tetragonal RuCo3Ni3 (space group I4mm) by PBEsol -> magnetic moment 0.89 μB/atom
TlPdF3 (space group Pm-3m), neutral Tl vacancy, 40-atom cell by WC -> density of states within about 0.4 eV of the Fermi level 0.277 states/eV per atom
monoclinic Ti2PdSi2 (space group C2/m) by r2SCAN -> density of states within about 0.4 eV of the Fermi level 0.575 states/eV per atom
CrIr3 (space group Pm-3m), (111) surface, 4.4 Å film by r2SCAN (remark: doubtful) -> spin polarisation near the Fermi level 28.05 %
TiNbMo2Al12 (space group I4/mmm), neutral N interstitial, 32-atom cell by r2SCAN -> density of states within about 0.4 eV of the Fermi level 0.278 states/eV per atom
hexagonal TaRu3 (space group P63/mmc), neutral tantalum-on-ruthenium antisite defect (Ta_{Ru}), 24-atom cell, Ru-rich by PET-OMat-S (machine-learned potential) -> formation energy 0.40 eV
rhombohedral Y3GaN (space group R-3m), aluminum-for-gallium substitution (Al_{Ga}), 1 in 7 by r²SCAN+rVV10 -> density of states within about 0.4 eV of the Fermi level 0.363 states/eV per atom
tetragonal InAlS2 (1 0 0) surface (space group I4/mcm), 11.7 Å film by PBEsol -> work function 5.17 eV
orthorhombic W5Ag (space group Cmmm) by SevenNet-l3i5 (machine-learned potential) -> lowest optical phonon at the zone centre (negative if imaginary) 92.14 cm⁻¹
tetragonal Fe2Ni3Cu (1 1 0) surface (space group P4/mmm), 3.5 Å film by PBEsol -> surface energy 2.56 J/m2
orthorhombic Sc4Te3SeCl4 (space group Fmm2) by SG4 (remark: doubtful) -> hole mass (harmonic mean over directions) 0.346 m_e
Ru6Pt (space group R-3m), (11-20) surface, 5.4 Å film by HSE06 -> work function 4.76 eV
rhombohedral Ga2Al3P5 (11-20) surface (space group R3m), 7.7 Å film by HSE06 -> calculated smallest direct gap 2.312 eV
Ba4SiGe (space group R-3m), (11-20) surface, 13.9 Å film by HISS+SOC -> ionization potential 2.51 eV
hexagonal FePt5 (10-10) surface (space group P-62m), 16.5 Å film by r2SCAN -> magnetic moment 0.90 μB/atom
monoclinic Mg2Zn3Al2 (space group C2/m) by WC -> density of states within about 0.2 eV of the Fermi level 0.309 states/eV per atom
cubic palladium diselenide (space group Pa-3), cobalt-for-palladium substitution (Co_{Pd}), 12.5% Co by LDA -> density of states within about 0.4 eV of the Fermi level 0.590 states/eV per atom
PdNi, (11-20) thin film, about 8 Å thick, with Ru for the outermost Pd by r2SCAN -> density of states within about 0.2 eV of the Fermi level 0.841 states/eV per atom, spin polarisation near the Fermi level -68.77 %, largest spin moment on one atom 2.345 μB
orthorhombic CdZn3Se2Te2 (space group Amm2), arsenic-for-tellurium substitution (As_{Te}) (next to 2 Cd and 2 Zn), 1 in 8 by PET-OMat-S (machine-learned potential) -> substitution energy 0.91 eV
trigonal HfTaS2Se2 (space group P3m1), neutral missing selenium atom (V_{Se}) (next to 3 Hf), 24-atom cell by rVV10 -> density of states within about 0.4 eV of the Fermi level 0.545 states/eV per atom
tetragonal Y12In3Al (space group P4/mmm) by PBEsol -> density of states within about 0.4 eV of the Fermi level 1.151 states/eV per atom
γ2-Mn5Al8 (space group R3m), silicon-for-manganese substitution (Si_{Mn}) (next to 6 Al and 6 Mn), 1 in 10 by PBEsol+DMFT -> largest lasting moment of a d shell in the paramagnet 2.670 μB, largest instantaneous moment of a d shell 3.074 μB
LaZnAs2, (100) thin film, about 8 Å thick (on the ordered crystal's own axes), with Mg for the outermost Zn by vdW-DF-cx -> calculated band gap 0.00 eV
ZrSnS4 (space group P21) by r2SCAN -> volume 22.0 Å³/atom
RbMgCrBr6, (11-20) thin film, about 10 Å thick, with I for the outermost Br by WC -> largest spin moment on one atom 2.876 μB
Si2GeSn (space group Ama2), P substituting for Ge, 1 in 8 by LDA (remark: doubtful: it includes the strain energy of another functional's geometry) -> substitution energy 0.29 eV
fluorite-type nickel disilicide, chromium-for-nickel substitution (Cr_{Ni}), 1 in 16 by PBEsol (remark: doubtful) -> density of states within about 0.4 eV of the Fermi level 0.312 states/eV per atom
YTi2Al4 (space group I4/mmm), (100) surface, 3.4 Å film by HSE06 (remark: doubtful: it includes the strain energy of another functional's geometry) -> surface energy 1.88 J/m2
trigonal NaTi2Cl6 (space group P-31m), neutral oxygen interstitial (O_{i}), 27-atom cell, from the pure elements by r2SCAN (remark: doubtful) -> formation energy -2.80 eV
rhombohedral NdTlS2 (space group R-3m) by PBEsol -> lattice constant a 4.108 Å, lattice constant c 21.80 Å, density 6.452 g/cm³, mean distance to the nearest neighbour 2.898 Å, shortest distance between two atoms 2.796 Å [experimental value: a = 4.129, c = 22.22 Å (diffraction)]
tetragonal RhPtNi2 (space group I-4m2) by r2SCAN -> volume 12.8 Å³/atom
hexagonal Mn6BSi2 (space group P-62m) by MACE-MPA-0 (machine-learned potential) -> formation energy -0.40 eV/atom